{"formula": "KAlS2", "sg": "C2", "case": "Sn substituting for Al (site 2 of 2), 1 in 8", "xc": "HLE16", "net spin moment of the cell [μB]": 1.013, "largest spin moment on one atom [μB]": 0.272}
{"formula": "Cs2CaCdI6", "sg": "P-3m1, trigonal", "case": "(10-10)-oriented surface, 21.4 Å thick film", "xc": "r2SCAN+D4", "electron affinity [eV]": 2.85}
{"formula": "W2MoCrN4", "sg": "P-62m", "xc": "hybrid DFT (HSE06)", "remark": "doubtful", "computed band gap [eV]": 0.00}
{"formula": "Ti3PtSe6", "sg": "R-3, rhombohedral", "case": "neutral point defect Pt_Ti (site 2 of 2), 30-atom simulation cell", "xc": "hybrid DFT (HSE06)", "remark": "doubtful: the average over energy may be far from the value at the Fermi level itself, and can even change the other way", "density of states within about 0.4 eV of the Fermi level [states/eV per atom]": 0.349}
{"formula": "CaSn2", "sg": "R-3m, rhombohedral", "xc": "hybrid DFT (HSE06)", "energy of formation [eV/atom]": -0.47}
{"formula": "Hf2Rh6C", "sg": "Fm-3m, cubic", "xc": "DFT (PBEsol)", "Poisson's ratio (Hill average)": 0.301, "longitudinal speed of sound in a polycrystal [km/s]": 5.607, "transverse speed of sound in a polycrystal [km/s]": 2.989, "elastic Debye temperature [K]": 414.0}
{"formula": "WPd2Ag", "sg": "P4/mmm, tetragonal", "xc": "hybrid DFT (HSE06)", "energy of formation [eV/atom]": -0.05}
{"formula": "ScAg8", "sg": "I4/mmm, tetragonal", "case": "(110)-oriented surface, 12.2 Å thick film", "xc": "TASK", "density of states within about 0.2 eV of the Fermi level [states/eV per atom]": 0.395}
{"formula": "YPdAu4", "sg": "R3m, rhombohedral", "xc": "DFT (LDA)", "density of states within about 0.4 eV of the Fermi level [states/eV per atom]": 0.430}
{"formula": "Zr4IrGa", "sg": "P4/mcc, tetragonal", "case": "neutral point defect Zr_Ir, 24-atom simulation cell", "xc": "HISS", "density of states within about 0.4 eV of the Fermi level [states/eV per atom]": 0.871}
{"formula": "ordered Hf0.25Zr0.5Ti0.25N", "sg": "P4mm, tetragonal", "xc": "MS-PBEl", "remark": "doubtful: it includes the strain energy of another functional's geometry", "energy of formation [eV/atom]": -1.65}
{"formula": "ordered In0.5Ga0.5As0.25Sb0.75", "sg": "P3m1, trigonal", "case": "(11-20)-oriented surface, 11.0 Å thick film", "xc": "DFT (r2SCAN)", "electron affinity [eV]": 4.01}
{"formula": "CoNiAs", "sg": "P-62m", "case": "neutral Ni-on-As antisite (next to 3 Co and 6 Ni), 27-atom cell", "xc": "DFT (r2SCAN)", "remark": "doubtful", "mean outward shift of the defect site's first shell of neighbours [Å]": 0.005, "largest shift of a host atom [Å]": 0.069}
{"formula": "VCrRuGa", "sg": "F-43m, cubic", "case": "(110)-oriented surface, 8.4 Å thick film", "xc": "rev-vdW-DF2", "remark": "doubtful", "density of states within about 0.2 eV of the Fermi level [states/eV per atom]": 0.761, "spin polarisation near the Fermi level [%]": -8.37, "largest spin moment on one atom [μB]": 3.106}
{"formula": "Mn4Pt2CuAg", "sg": "C222, orthorhombic", "xc": "optB86b-vdW", "remark": "not the ground state", "density of states within about 0.4 eV of the Fermi level [states/eV per atom]": 0.701, "spin polarisation near the Fermi level [%]": -35.36, "largest spin moment on one atom [μB]": 3.687}
{"formula": "ordered Sn0.25Si0.25Ge0.5", "sg": "Imm2, orthorhombic", "case": "(110)-oriented surface, 3.9 Å thick hydrogen-passivated film", "xc": "TASK", "electron affinity [eV]": 2.20}
{"formula": "Ti2TaZn", "sg": "P4/mmm, tetragonal", "xc": "DFT (PBEsol)", "energy of formation [eV/atom]": -0.08}
{"formula": "rock-salt lithium iodide", "case": "(110)-oriented surface, 4.2 Å thick film", "xc": "DFT (r2SCAN)", "surface energy [J/m2]": 0.15}
{"formula": "La3W2N6", "sg": "I4/mmm, tetragonal", "xc": "DFT (r2SCAN)", "density of states within about 0.4 eV of the Fermi level [states/eV per atom]": 0.344}
{"formula": "LiCa4B3N6", "sg": "Im-3m, cubic", "case": "point defect Si_B, 1-in-6 replacement", "xc": "DFT (PBEsol)", "remark": "doubtful", "computed widest gap near the Fermi level [eV]": 0.861}
{"formula": "RuCu2Al6", "sg": "P-3m1", "case": "Ag substituting for Cu, 1 in 8", "xc": "hybrid DFT (HSE06)", "substitution energy [eV]": 0.35}
{"formula": "brownmillerite barium indium oxide", "xc": "DD-RSH-CAM", "computed widest gap near the Fermi level [eV]": 3.393, "computed gap between filled and empty levels [eV]": 3.393, "expt.": "optical gap = 2.94 eV (at an unstated temperature, by diffuse reflectance spectroscopy, on a polycrystal)"}
{"formula": "Pd5BiSe", "sg": "P4/mmm", "case": "Pb substituting for Bi, 1 in 4", "xc": "hybrid DFT (HSE06)", "remark": "doubtful: the average over energy may be far from the value at the Fermi level itself, and can even change the other way", "density of states within about 0.4 eV of the Fermi level [states/eV per atom]": 0.448}
{"formula": "PtAg", "sg": "P-3m1, trigonal", "case": "(10-10)-oriented surface, 9.6 Å thick film", "xc": "DFT (r2SCAN)", "remark": "doubtful: the cells may differ in a second way, such as a distortion that only some of them made, so their differences needn't come from the stated change", "work function [eV]": 4.92}